Within DFT (PBEsol), MnFe (space group P4/mmm) (+2.4% uniaxial deformation along [001]) (remark: doubtful) is found to have a mean atomic volume of 10.2 A^3/atom.
MgSnO2 (space group P2_1/m) (+0.5% uniaxial deformation along [010]) was studied in LAK, where its mean atomic volume equals 16.9 A^3/atom.
rock-salt AgF (space group Fm-3m) (+1.2% uniaxial strain along [001]) was studied in PET-MAD-S 1.6 (machine-learned potential), where its mean atomic volume equals 15.0 A^3/atom. Measurements on unstrained AgF (Fm-3m) find a volume of 14.89 Å³/atom (diffraction).
ordered Al0.2Sc0.8N (space group R-3m) (biaxially strained by +2% in the (0001) plane) was studied in PET-OMat-S (machine-learned potential), where its mean atomic volume equals 11.3 A^3/atom.